PBE+rVV10L predicts that the (010) GeSi2 surface in Imm2, no. 44 (17.7 Å film, hydrogen-capped) has a computed electronic band gap of 0.74 eV. In the lab, AlSb (F-43m) shows a band gap of 1.63 eV (zincblende). PBE gives zinc-blende aluminum antimonide a computed electronic band gap of 1.28 eV. PBE+SOC gives a 2D slab of tantalum disulfide (TaS2) a computed electronic band gap of 0.00 eV. PBE gives La2HgCuSb4 in P-4m2, no. 115 a computed electronic band gap of 0.00 eV. PBEsol predicts that a thin (100)-oriented layer of sodium hydrosulfide (NaHS) (about 11 Å thick (on the ordered crystal's own axes)) has a computed electronic band gap of 3.00 eV. Experiment gives bulk NbPS (Immm) a band gap of 0 eV (a metal, no gap). r2SCAN gives the (001) surface of NbPS in Immm (18.0 Å film) a computed electronic band gap of 0.00 eV. When NaCl (Fm-3m) is measured, the band gap is 8.4 eV (rocksalt, 80 K, direct, Γ15(3/2)-Γ1 interband threshold, optical absorption). PBE0@PBE gives halite (sodium chloride) a computed electronic band gap of 7.10 eV. LAK predicts that ScLuO3 in C2/m, no. 12 has a computed electronic band gap of 4.47 eV. Experimentally, bulk ZrTiO4 (alloy, Pbcn) has a band gap of 3.65 eV (diffuse reflectance at room temperature). PBE gives the (100) surface of ZrTiO4 in C2 (7.3 Å film) a computed electronic band gap of 3.08 eV. In experiments on Si0.5Ge0.5 (alloy, amorphous), the optical gap is 1.43 eV (film, hydrogenated a-Si,Ge:H, about 50 at.% Ge, magnetron sputtered, Tauc plot). PBE0@PBE predicts that the (110) zinc-blende SiGe surface in F-43m, no. 216 (15.7 Å film, hydrogen-capped) has a computed electronic band gap of 2.07 eV. HSE06@PBE gives the (100) LiSiNO surface in Pca2_1, no. 29 (10.5 Å film) a computed electronic band gap of 5.02 eV. r2SCAN gives a thin (10-10)-oriented layer of Ti2Ga (about 8 Å thick, with Ag for the outermost Ga) a computed electronic band gap of 0.00 eV. HSE06 predicts that InAl3O6 in R3, no. 146 has a computed electronic band gap of 5.47 eV. PBEsol predicts that Hf2ZrWC4 in C2/m, no. 12 has a computed electronic band gap of 0.00 eV. PBEsol gives Rb2HgO2 in Fmmm a computed electronic band gap of 2.12 eV. HSE06@PBE predicts that the (0001) β-germanium nitride surface in P6_3/m, no. 176 (4.7 Å film) has a computed electronic band gap of 1.25 eV.